Formula; Space group; Case; Theory; Remark; Result; observed
TiSnS₄; P2/m; freestanding sheet, 3 layers; vdW-DF; doubtful; work function Φ 6.57 eV; -
Li3NbTe2S2; Cmm2; -; PBE; -; "polycrystalline shear wave velocity 1.445 km/s; Debye temperature Θ_D from the average sound velocity 150.6 K"; -
Fe2VN3; P3m1; Mn substituting for V, 1 in 4; PBEsol; -; substitutional energy 0.92 eV; -
Mg₁₄HfSn; Amm2; point defect Va_Mg⁰ (site 7 of 7), 32-atom cell; LDA; -; density of states N(E) averaged over approximately E_F ± 0.4 eV 0.489 states/eV per atom; -
1T-titanium(IV) telluride; P3̄m1; point defect Va_Ti⁰, 27-atom cell; r2SCAN+D3(BJ); -; "mean outward relaxation of the nearest neighbours around the defect -0.026 Å; maximum displacement of a host atom from its unrelaxed position 0.087 Å"; -
silicon(IV) sulfide; P4₂/nmc; freestanding sheet, 3 layers; HSE06@PBE; -; calculated energy gap 2.66 eV; -
Si12ON15; P1; -; PBEsol; -; largest local spin magnetic moment μ_spin 0.258 μB; -
Ti₃HfCN₃; R3m; point defect Va_N⁰ (site 3 of 3), 32-atom cell, from the pure elements; PBE; -; formation enthalpy 2.49 eV; -
MgMnTe₂; P4̄m2; point defect Ag_Mn, 1 in 8; PBE; -; "total magnetization of the cell 4 μB; largest local spin magnetic moment μ_spin 4.172 μB"; -
Rb₂N₂O₃S₃; Pm; -; PBEsol; -; effective mass of electrons 1.22 m_e; -
In₂GaAlO₄; P3̄m1; -; revPBE; -; calculated energy of the lowest unoccupied state relative to the highest occupied state 0.000 eV; -
(100) Cd₅Se₄Te surface; I4̄m2; 6.7 Å film; PBE; -; calculated energy gap 1.24 eV; CdSe0.8Te0.2 (alloy, P63mc): band gap = 1.56 eV (film, optical absorption)
PdIn₂; -; (010)-oriented slab, about 7 Å thick ({100} on the underlying tetragonal axes), with Sn for the outermost In; PBEsol; doubtful; density of states N(E) averaged over approximately E_F ± 0.2 eV 0.470 states/eV per atom; -
VSnSe3S; -; sheet; PBEsol; -; calculated energy gap 0.00 eV; -
ScZnAlO₄; R3m; -; LDA; -; "calculated largest energy gap near the Fermi level 3.227 eV; calculated energy of the lowest unoccupied state relative to the highest occupied state 3.227 eV"; -
ScInAl₂N₄; P2/m; -; LDA; doubtful: it includes the strain energy of another functional's geometry; E_form -1.31 eV per atom; -
BN; -; neutral N vacancy in a sheet, under +1.6% of biaxial strain in its plane, 32-atom cell, N-rich; PBE; doubtful: it includes the strain energy of another functional's geometry; formation enthalpy 8.06 eV; -
CoNi₂Cu; P4mm; -; EAM (force field); -; lowest q = 0 optical phonon frequency ν_opt (minus sign if imaginary) 144.7 cm^-1; -
FePTe₃; C2/m; freestanding sheet, 1 layer; r²SCAN; -; conduction band minimum below the vacuum level 4.82 eV; -
Mg₂TiSnO₆; R3; -; MACE-MPA-0 (machine-learned potential); -; E_form -2.65 eV per atom; -
β-BaZn₂As₂; -; point defect Va_Zn⁰, 25-atom cell, from the pure elements; r²SCAN; doubtful: it includes the strain energy of another functional's geometry; formation enthalpy 1.43 eV; -
InAl₃AsPSb₂; Pmm2; point defect Al_In⁰, 32-atom cell, from the pure elements; PBE; -; formation enthalpy -0.39 eV; -
HfGeTe4; Cmc21; (110) surface, 11.5 Å film; HSE06@PBE; -; calculated minimum direct energy gap 1.132 eV; -
NbW3S8; Cm; -; r2SCAN+D3(BJ); -; E_form -1.05 eV per atom; -